Computed values

r2SCAN meta-GGA predicts that a (001) slab of tetragonal Sc2GaN3 (I4/mmm) (t_film = 13.2 Å) (remark: doubtful: it includes the strain energy of another functional's geometry) has an E_surf of 1.07 J/m2.
DFT (PBE) gives a two-dimensional crystal of SiGeC2 an ionization energy of 4.94 eV.
PET-OMAD-S (machine-learned potential) predicts that a (11-20) slab of trigonal TiMoC (P3m1) (t_film = 4.5 Å) has an E_surf of 3.25 J/m2.
optB88-vdW predicts that the neutral Mg(Mn) defect in rhombohedral Li2MgMn3O8 (R-3m) (56 atoms per supercell, pure elements as reference) (remark: doubtful: it includes the strain energy of another functional's geometry) has a formation energy of 0.70 eV.
DFT (PBEsol) gives the Mo(Ta) defect in tetragonal Hf3TaC4 (P4/mmm) (on 1 of 4 sublattice sites) a unit-cell edge length a of 3.225 Å, a unit-cell edge length c of 9.083 Å, a mean dopant-site bond length (CN = 6) of 2.264 Å and a per-atom volume change ΔV/V0 of -0.429 %.
r2SCAN+D3(BJ) gives a two-dimensional crystal of CdI2-type cobalt dioxide (2 monolayers) a net spin moment of 0.33 μB/atom.
r2SCAN meta-GGA predicts that HfVO4 (Pmc21) has a net spin moment of 0.17 μB/atom.
r2SCAN+rVV10 gives a (001) slab of orthorhombic IrGe (Pnma) (t_film = 12.5 Å) (remark: doubtful: it includes the strain energy of another functional's geometry) an E_surf of 1.92 J/m2.
vdW-DF-C09 predicts that a (001) slab of orthorhombic TiNiGe (Pnma) (t_film = 14.1 Å) (remark: doubtful: it includes the strain energy of another functional's geometry) has an E_surf of 2.89 J/m2.
PBE+D3 gives the Pb(Cu) defect in stannite CZTSe (on 1 of 8 sublattice sites) (remark: doubtful: it includes the strain energy of another functional's geometry) a substitution energy of 0.92 eV.
DFT (PBEsol) gives hexagonal Ni2PAs (P-6m2) an elastic Debye temperature θD of 400.9 K.
PW91 predicts that a two-dimensional crystal of 2H-tungsten disulphide (P63/mmc) (1L) has an ionization energy of 5.74 eV. When WS2 (R3m) is measured, the ionisation energy is 5.74 eV (film, 1 layer).
DFT (PBEsol) predicts that the (11-20) surface of SnSi2CGe2 (P3m1) (3.8 Å film) has an E_surf of 0.93 J/m2.
DFT (PBEsol) predicts that monoclinic ZnCd4HgS6 (Pm) has a mass density of 5.257 g/cm^3, an avg. NN distance rNN of 2.458 Å, a unit-cell edge length a of 7.062 Å, a b-axis length of 4.064 Å, a unit-cell edge length c of 9.993 Å and a conventional-cell β of 90.16 deg.
DFT-LDA predicts that FeMo2Ni2 (C2/m) (remark: not the ground state) has a calculated bandgap of 0.00 eV.
MACE-MPA-0 (machine-learned potential) predicts that Nb2AlGa5 (Cmmm) has an incompressibility of 146 GPa.
DFT (PBE) predicts that the Si(As) defect in cubic silver(I) arsenate (P-43n) (on 1 of 4 sublattice sites) has a unit-cell edge length a of 6.178 Å, a mean dopant-site bond length (CN = 4) of 1.665 Å and a per-atom volume change ΔV/V0 of -2.566 %.
DFT (PBEsol) predicts that the (110) surface of HfFeSe (F-43m) (8.1 Å film) (remark: doubtful) has an avg. NN distance rNN of 2.397 Å, a slab thickness between the outermost nuclei of 6.143 Å and a shortest interatomic distance d_min of 2.353 Å.
r2SCAN+rVV10 gives the (11-20) surface of SnGe2SSe2 (P3m1) (5.9 Å film) an electron affinity χ of 4.11 eV.
DFT-LDA gives Ga substituting for Pb in PbSnSTe (R3m) (25% Ga) (remark: doubtful) a total spin moment per cell of 0.111 Bohr magnetons and a highest spin moment of any atom of 0.035 Bohr magnetons.
SevenNet-l3i5 (machine-learned potential) gives tetragonal Ba6SiGeO10 (I-42m) a polycrystalline transverse sound velocity of 2.448 km s⁻¹ and an elastic Debye temperature θD of 311.8 K.
DFT (PBE) predicts that Al3Ag (Pm-3m) has a unit-cell edge length a of 4.079 Å.
PBE+D3(BJ) gives the neutral Ta(i) defect in orthorhombic Ta2WMoS8 (Pmm2) (supercell size: 24 atoms) a maximum displacement of a host atom from its unrelaxed position of 0.115 Å.
DFT (PBEsol) gives orthorhombic MoMn (Cmmm) a unit-cell edge length a of 3.068 Å, a b-axis length of 4.237 Å, a unit-cell edge length c of 4.064 Å, a mass density of 9.486 g/cm^3, an avg. NN distance rNN of 2.546 Å and a shortest interatomic distance d_min of 2.546 Å.
r2SCAN meta-GGA predicts that Mg4Zn2CdO7 (C2/m) has a mean Zn–neighbor distance (6 nearest neighbors) of 2.159 Å and a mean Cd–neighbor distance (6 nearest neighbors) of 2.248 Å.
PBE+D3(BJ) predicts that a sheet of LiBiCl2Br2 (Cmmm) (1 layer) has a cleaving energy of 0.24 J/m2.
HSE06 hybrid DFT gives a (100) slab of monoclinic SnSi2 (C2/m) (12.3 Å layer with hydrogen surface passivation) a calculated lowest direct bandgap of 1.235 eV.
DFT (PBE) predicts that a (001) slab of tetragonal scheelite BVO (I41/a) (t_film = 11.6 Å) has an electron affinity χ of 4.84 eV.
DFT (PBEsol) gives the neutral N(i) defect in tetragonal Ga2NAs (P-4m2) (supercell size: 32 atoms) a maximum displacement of a host atom from its unrelaxed position of 0.638 Å.
DFT (PBEsol) gives rhombohedral NaScO2 (R-3m) (biaxially strained by +4.5% in the (0001) plane) a unit-cell edge length a of 3.292 Å and a unit-cell edge length c of 15.89 Å. Measurements on unstrained NaScO2 (R-3m) find a = 3.166, c = 16.27 Å (diffraction).
SCAN predicts that the neutral V(Ni) defect in delta-Al3Ni2 (supercell size: 30 atoms, chemical potential limit: Ni-rich) (remark: doubtful: it includes the strain energy of another functional's geometry) has a formation energy of 2.41 eV.
DFT-LDA predicts that the neutral In(Al) defect in rhombohedral InAlNSb (R3m) (supercell size: 28 atoms) has a near-Fermi-level density of states (DOS, window half-width ≈ 0.4 eV) of 0.242 states/eV per atom.